Simulation summary

compound & symmetry & case & observed & theory & remark & work function [eV] \\
\hline
TiBr$_{3}$ (titanium(III) bromide) & R-3 & isolated sheet, 1 layer & - & DFT (LDA) & - & 5.16 \\
PtTe$_{2}$ (platinum ditelluride) & P-3m1 & (11-20) slab, 8.1 Å film & PtTe2 (1T, P-3m1): work function 4.65 eV (single crystal, (001) face, ultraviolet photoelectron spectroscopy) & DFT-PBE & - & 4.80 \\
Ni (nickel) & Fm-3m & (111) slab, 10.2 Å film & work function 5.35 eV (fcc, single crystal, (111) face, photoemission) & WC & - & 5.21 \\
(11-20) BeGeAs$_{2}$ surface & R3m & 5.7 Å film & - & DFT-r2SCAN & - & 5.52 \\
Sc3In2N5 & C2/m & (100) surface, 9.2 Å film & - & DFT-PBE & - & 5.07 \\
WC-type NbN & P-6m2 & (11-20) surface, 4.4 Å film & NbN (phase not stated): work function 3.92 eV & DFT-PBE & - & 3.87 \\
(10-10) NiAs-type SnCu surface & P6$_{3}$/mmc & 14.2 Å film & - & PBE+D3(BJ) & - & 4.22 \\
rock-salt TiN & Fm-3m & (110) surface, 10.4 Å film & TiN (Fm-3m): work function 3.74 eV (approximate value) & DFT-PBE & - & 3.12 \\
ordered HfS$_{0.5}$Se$_{0.5}$Te & #8 & two-dimensional crystal, thickness of 4 layers & - & r2SCAN+rVV10 & doubtful & 4.91 \\
TaNbSb2 & Imm2 & (100) surface, 5.5 Å film & - & DFT (LDA) & - & 4.49 \\
VO$_{2}$ (vanadium(IV) oxide) & Pnma & (001) slab, 8.4 Å film & VO2 (P21/c): work function 4.81 eV & DFT-PBEsol & - & 4.48 \\
(110) ordered Hf$_{0.5}$Zr$_{0.5}$N surface & P4/mmm & 9.1 Å film & - & DFT (LDA) & - & 2.34 \\
B$_{2}$CTe & - & substitutional Sb impurity at the Te site in a sheet, 25% Sb & - & DFT-PBE & doubtful & 3.10 \\
(001) WPt surface & Pmma & 5.0 Å film & - & DFT-PBE & - & 5.07 \\
(001) B1 indium mononitride surface & - & 9.3 Å film & - & DFT-PBEsol & doubtful & 4.33 \\
rock-salt TaC & Fm-3m & (001) surface, 11.2 Å film & work function 4.3 eV ((001) face, experiment quoted from Aizawa) & SCAN & - & 3.64 \\